## O6Pb2SnTi (P4/mmm, no. 123)
MACE-MPA-0 (machine-learned potential) results
atomic volume: 13.2 A^3/atom

## CoSi8Ti3 (Pm-3m, no. 221)
DFT-PBE results
atomic volume: 16.6 A^3/atom

## O2Sn (P6222, no. 180)
DFT-PBEsol results
atomic volume: 23.2 A^3/atom
experimental value: O2Sn (P42/mnm): volume = 11.91 Å³/atom (diffraction)

## As7BIn6 (R3m, no. 160)
DFT-PBE results
atomic volume: 27.5 A^3/atom

## C15 Co2Ti
DFT-PBEsol results
atomic volume: 11.7 A^3/atom
experimental value: volume = 12.55 Å³/atom (diffraction)

## Cr4GaSiC2 (P-6m2)
DFT (LDA) results
atomic volume: 10.3 A^3/atom

## AsCa3P (Pmm2, no. 25)
r2SCAN+D3(BJ) results
atomic volume: 31.8 A^3/atom

## Sn4S7Se (R3m), -2.4% biaxial strain in the (10-10) plane
DFT (LDA) results
atomic volume: 22.1 A^3/atom

## cubic CsPbBr3 (Pm-3m)
WC results
atomic volume: 40.6 A^3/atom
experimental value: volume = 40.45 Å³/atom (diffraction)

## CoCuTi2 (P4/mmm, no. 123), -2% biaxial strain in the (100) plane
DFT-PBE results
atomic volume: 13.8 A^3/atom

## Cd2BiAsSe6 (P31m)
PET-OMat-S (machine-learned potential) results
atomic volume: 27.1 A^3/atom

## AsNaTe2 (P4/mbm, no. 127)
DFT (r2SCAN) results
atomic volume: 28.9 A^3/atom

## C2Sc3Tl2V3 (P-4m2, no. 115), +1% biaxial strain in the (110) plane
DFT (r2SCAN) results
remark: doubtful
atomic volume: 16.7 A^3/atom

## ordered Sn0.125Si0.375Ge0.5 (Cm, no. 8)
PET-MAD-S 1.6 (machine-learned potential) results
atomic volume: 23.1 A^3/atom

## ordered Si0.5Sn0.5 (P3m1, no. 156)
PET-MAD-S 1.6 (machine-learned potential) results
atomic volume: 27.1 A^3/atom

## GeSiSn (Cm, no. 8), -0.8% biaxial strain in the (100) plane
DFT (r2SCAN) results
atomic volume: 25.2 A^3/atom

## ordered Ga0.75Al0.25P0.5Sb0.5 (Amm2, no. 38)
revPBE results
atomic volume: 25.8 A^3/atom

## CO4Si (I41md, no. 109), +1.2% uniaxial strain along [110]
DFT-PBEsol results
atomic volume: 9.5 A^3/atom

## B2Te5 (I4/m, no. 87)
MACE-MPA-0 (machine-learned potential) results
atomic volume: 29.1 A^3/atom

## ordered Sn0.25Ge0.375Si0.375 (Pm, no. 6)
GFN1-xTB (tight binding) results
atomic volume: 25.2 A^3/atom

## ordered GaSe0.75S0.25 (P3m1, no. 156)
PET-MAD-S 1.6+D3(BJ) (machine-learned potential) results
atomic volume: 23.6 A^3/atom

## Co5Fe4Pt (Cmmm, no. 65), +0.5% uniaxial strain along [001]
EAM (force field) results
atomic volume: 11.6 A^3/atom

## P2O3 (P-3m1), at 3 GPa
PET-MAD-S 1.6 (machine-learned potential) results
remark: doubtful: it relaxed to a cell whose proportions differ from the given one's by over 8%
atomic volume: 11.4 A^3/atom
experimental value: P2O3 (P21/m) at ambient pressure: volume = 16.60 Å³/atom (diffraction)

## quartz-type BO4P (P3121, no. 152)
optB88-vdW results
atomic volume: 9.5 A^3/atom
experimental value: volume = 9.48 Å³/atom (diffraction)

## CdCuO3Sn (P4mm, no. 99)
PBE+D3(BJ) results
atomic volume: 13.7 A^3/atom

## Y2ScGaN4 (R-3m)
DFT (r2SCAN) results
atomic volume: 12.5 A^3/atom

## alpha-AlH6Li3
DFT-PBEsol results
atomic volume: 8.5 A^3/atom
experimental value: volume = 8.94 Å³/atom (diffraction)

## ordered In0.5Ga0.25Al0.25Sb (Pmm2, no. 25), -2% uniaxial strain along [010]
DFT (LDA) results
atomic volume: 30.6 A^3/atom

## rock-salt InN (Fm-3m, no. 225)
DFT-PBEsol results
atomic volume: 12.8 A^3/atom
experimental value: InN (P63mc): volume = 15.39 Å³/atom (diffraction)

## PtSn4 (Ccce, no. 68), -3% uniaxial strain along [001]
DFT-PBEsol results
atomic volume: 23.2 A^3/atom
experimental value: unstrained PtSn4 (Ccce): volume = 23.39 Å³/atom (diffraction)

## Co3PtSi4 (R3, no. 146)
PET-OMat-S (machine-learned potential) results
atomic volume: 11.8 A^3/atom

## GaIn2N3 (P3m1, no. 156)
PET-OMat-S+D3(BJ) (machine-learned potential) results
atomic volume: 14.3 A^3/atom